Simulation summary

- L12-ordered Fe3Pt: r2SCAN+Gutzwiller m*/m_band (Gutzwiller approximation) 1.32
- MnGaSi(111) surface (P4/nmm): r²SCAN work function 4.45 eV
- Rb2Sb2Te5 (P-1): G0W0 from r2SCAN, before the exciton theoretical G₀W₀ quasiparticle gap (excitonic effects neglected) 0.84 eV
- Al2GeTe (I-42d): Slack's formula on r2SCAN's elastic constants phonon thermal conductivity at T = 300 K (Slack model) 6.9 W m⁻¹ K⁻¹
- CdZn2O3 (Imm2), gap: own, wavelength: 1390, thickness: 500: r2SCAN+rVV10 with independent particles and r2SCAN+rVV10's gap variation of the optical absorption onset with polarisation 0.03 eV, absorption coefficient at 1390 nm 3.82 per μm, theoretical maximum solar cell efficiency for a film 500 nm thick 14.5 %, high-frequency dielectric constant ε∞ in the independent-particle approximation 5.84
- FePt5 (Cmmm): PBEsol+DMFT at 600 K with a fixed double counting share of the density of states projected onto magnetic ions at the poorer gap edge in dynamical mean-field theory (0 if there is no gap or a wide band sets it) 0.00 %
- RbBeAs (P6_3/mmc): r2SCAN+rVV10 mean atomic volume 24.1 A^3/atom
- Cs2PdH6 (Fm-3m): r2SCANh ΔHf -0.30 eV atom⁻¹
- Sr2La2O5 (Cmce): r²SCAN ΔHf -3.31 eV atom⁻¹
- 1T-chromium diselenide: r2SCAN+rVV10 theoretical bandgap energy 0.00 eV [lab value: CrSe2 (1H (trigonal prismatic) monolayer, P63/mmc): band gap 0.75 eV (monolayer, film, nanostructure, scanning tunneling spectroscopy)]
- Bi4Ta2O11 (P-1): r²SCAN compression modulus 88 GPa
- Sr2Ta2O7 (Cmcm): r²SCAN density 6.99 g/cm³, energy above the lowest-energy combination of other phases -11 meV atom⁻¹, E_coh 6.91 eV atom⁻¹
- PbCuF6 (P-1): the RPA on formation and cohesion (on r2SCAN's orbitals) RPA cohesive energy 3.15 eV atom⁻¹, RPA energy of formation ΔEf -1.83 eV atom⁻¹
- MnFe2Co3 (P4/mmm): GGA-PBEsol density 8.54 g/cm³, density of states at the Fermi level 0.43 per eV per atom
- CuNi3O6 (Cmmm): r²SCAN compression modulus 222 GPa
- TiMoGe (Pnma): r²SCAN compression modulus 185 GPa
- Sc5Ni2Sb (I4/mcm): r²SCAN G-modulus 24 GPa, elastic modulus (E) 66 GPa
- Sc3VO6 (Ia-3): r2SCAN+U+rVV10 density 4.09 g/cm³, energy above the lowest-energy combination of other phases 16 meV atom⁻¹
- LiC5H3O4N2·H2O (P1): r²SCAN G-modulus 11 GPa, elastic modulus (E) 28 GPa
- Sr2EuTaO6 (R-3): r²SCAN (remark: the magnetic order is undecided) magnetic moment per atom 0.60 μ_B/atom
- CoPtF6 (R-3): r2SCAN+U mean atomic volume 12.3 A^3/atom [lab value: volume 12.46 Å³/atom (diffraction)]
- CoNi (Fd-3m): r²SCAN mean atomic volume 10.6 A^3/atom
- BaV10O17 (C2/c): r2SCAN+U mean atomic volume 10.8 A^3/atom
- LaAsP4 (P2_1/m): HSE06, with r2SCAN's spin-orbit correction theoretical absorber band gap in the cell 0.61 eV
- Cs2LiSb (Cmcm): HSE theoretical bandgap energy 1.57 eV
- BiSc(BO3)2 (R-3): AFQMC on cohesion (with the RPA's size correction) atomisation energy per atom calculated with AFQMC 6.18 eV atom⁻¹, correlation share of E_coh 33 %
- iron monoaluminide (P4/mmm): PBEsol+DMFT at 600 K with a fixed double counting, paramagnetic charge gap of the paramagnetic DMFT solution 0.0 eV, mass enhancement m*/m from DFT+DMFT 2.23, γ_DMFT per f.u. 16.0 mJ/(mol K²), maximum instantaneous local moment along a single axis (DMFT) 1.88 Bohr magnetons, long-time local moment from DMFT 0.92 Bohr magnetons [lab value: FeAl (Pm-3m): band gap 0 eV (metallic, no gap)]
- zinc-blende gallium bismuthide(331) surface (F-43m): r2SCAN+D4 specific surface energy 0.61 J m-2
- Ag3FeV2O8 (C2/c): r2SCAN+U maximum local magnetic moment 4.00 Bohr magnetons, saturation magnetic polarisation Js 0.00 T, E(lowest non-FM order) − E(FM) -3 meV per magnetic atom
- Hf4BN3 (P6_3/mmc): r²SCAN theoretical bandgap energy 0.00 eV
- Co2AlSi (Fm-3m), pair: Al Si: a learned potential, in random cells that it relaxed and DFT didn't E_ord (MLIP energies, cells relaxed with the MLIP and not DFT) 4 meV atom⁻¹
- BaSrYSbO6 (F-43m): HSE theoretical bandgap energy 5.61 eV